Simulation summary

| formula | space group | system | functional | result | expt. |
|---|---|---|---|---|---|
| rhombohedral ordered Ga₀.₅Al₀.₅N | R3m, no. 160 | +3% biaxial strain in the (0001) plane | r2SCAN | volume 11.5 Å³ per atom | - |
| rhombohedral InAlO₃ | R3̄c, no. 167 | - | r2SCAN | me* 0.31 m₀ | - |
| HfZrO4 | Pc | - | LDA | hole eff. mass (directional harmonic avg.) 1.917 m₀ | - |
| alpha-Sn | - | - | SCAN | electronic density of states near the Fermi level (within about 0.2 eV) 0.072 states/eV per atom; Hill-averaged shear modulus GH 23.07 GPa; E_Hill 58.49 GPa; elastic modulus C11 63.41 GPa; elastic modulus C12 31.15 GPa; elastic modulus C44 29.33 GPa | C11 = 69 GPa (cubic, single crystal), C12 = 29.3 GPa (inelastic neutron scattering), C44 = 36 GPa (gray tin (α), single crystal); Sn (I41/amd): Young's modulus = 49.9 GPa (cast); Sn (tetragonal, I41/amd): shear modulus = 20.4 GPa (polycrystal) |